{"compound": "orthorhombic Nb3GaN (niobium gallium nitride)", "space_group": "Cmcm, no. 63", "method": "DFT (r2SCAN)", "atomic volume [Å³/atom]": 14.5}
{"compound": "orthorhombic CaNb6O16 (calcium niobium oxide)", "space_group": "Amm2, no. 38", "method": "r2SCANh", "atomic volume [Å³/atom]": 12.6}
{"compound": "tetragonal intermetallic Pd4Au5", "space_group": "I4/mmm, no. 139", "method": "DFT (r2SCAN)", "atomic volume [Å³/atom]": 16.3}
{"compound": "monoclinic Ag2GaAlSe2S2", "space_group": "C2, no. 5", "method": "DFT (r2SCAN)", "atomic volume [Å³/atom]": 22.9}
{"compound": "monoclinic Cu2CdGeTe2Se2", "space_group": "C2, no. 5", "method": "r2SCAN+rVV10", "atomic volume [Å³/atom]": 25.4}
{"compound": "hexagonal intermetallic Lu6RhBi2", "space_group": "P-62m, no. 189", "method": "DFT (r2SCAN)", "atomic volume [Å³/atom]": 26.2}
{"compound": "cubic CaCu3Pt4O12 (calcium copper platinum oxide)", "space_group": "Im-3, no. 204", "method": "DFT (r2SCAN)", "atomic volume [Å³/atom]": 10.6, "expt.": "volume = 10.50 Å³/atom (diffraction)"}
{"compound": "Ca3Ga2O6", "space_group": "P21", "method": "hybrid DFT (HSE06)", "atomic volume [Å³/atom]": 15.3}
{"compound": "hexagonal Sc10Ge3As3", "space_group": "P-62m, no. 189", "method": "DFT (r2SCAN)", "atomic volume [Å³/atom]": 19.7}
{"compound": "orthorhombic Sc2SeS2", "space_group": "Fddd, no. 70", "method": "hybrid DFT (HSE06)", "atomic volume [Å³/atom]": 22.3}
{"compound": "monoclinic PbCu2HgTe2S2", "space_group": "C2, no. 5", "method": "r2SCAN+rVV10", "atomic volume [Å³/atom]": 25.9}
{"compound": "V8N", "space_group": "P42/mnm", "method": "DFT (r2SCAN)", "atomic volume [Å³/atom]": 12.4}